Calculated properties

* CaH2P2O7 (C2/c), Mg on Ca's site: r²SCAN with HSE06 band edges emission FWHM at 300 K for electron capture in charge state +1 1.00 eV
* La2Au3Ga4Al (P-4m2), (112) surface, ending in AuGa over La2AuGa2Al: DFT (r2SCAN) outward shift δz of outer Ga atoms with respect to mid-slab -0.12 Å, outward shift δz of outer Au atoms with respect to mid-slab -0.31 Å
* sulvanite Cu3NbTe4 (#215), V_Te defect: hybrid DFT (HSE06) charge-state transition level (0/1+) referenced to the VBM 0.61 eV, charge-state transition level (0/1+) under the CBM 0.91 eV, charge-state transition level (1-/0) referenced to the VBM 1.46 eV, charge-state transition level (1-/0) under the CBM 0.06 eV
* HZO (#7), Ta_Hf–Y_Zr pair, alloy in an ordered configuration: DFT (r2SCAN) (remark: some electrons of Ta_Hf–Y_Zr(-3) may be the host's own) charge-state transition level (3-/1-) referenced to the VBM 4.41 eV
* BaRe2O8·H2O (P-1), (001) surface, ending in 2 H over 2 O, from the bulk band edges: hybrid DFT (HSE06) EA 2.55 eV
* potassium hexahydroxoplumbate(IV) (#148), K_i defect: r²SCAN with HSE06 band edges unpaired-spin count for q = +1 0.00, unpaired-spin count for q = 0 1
* monoclinic arsenic triselenide (#14), Ru_i defect: DD-RSH-CAM zero-phonon energy for electron capture at a centre of charge +2 1.21 eV, relaxation energy for electron capture in charge state +2 0.23 eV, average phonon energy ⟨ħω⟩ for electron trapping at a defect of charge +2 12 meV, lower limit of the Huang-Rhys parameter for electron capture at q = +2 19.3, configuration-coordinate crossing-point barrier for electron capture by the +2 charge state 1.04 eV, emission peak energy for radiative electron capture in charge state +2 0.98 eV
* Ag0.746Pt0.254 (#225), substitutionally disordered alloy: DFT (r2SCAN) atomic volume 16.6 Å³ per atom
* (In0.896Lu0.104)2O3 (#206), substitutionally disordered alloy: DFT (r2SCAN) mean separation between nearest-neighbor indium and oxygen atoms 2.19 Å, mean separation between nearest-neighbor lutetium and oxygen atoms 2.22 Å
* Cu2MgO3 (#59): DFT (r2SCAN) calculated Eg^dir 1.38 eV; vs experiment: band gap = 1.0 eV
* Ca2NiPtO6 (C2/m), (20-1) surface, ending in half a plane of Ni over 2 O: DFT (r2SCAN) outward shift δz of outer Ni atoms with respect to mid-slab -0.78 Å
* Cs3SmP2S8 (#14), (1 0 0) face, terminated by Cs over S, from the bulk band edges: hybrid DFT (HSE06) (remark: 4f levels left out) ionization potential (IP) 4.94 eV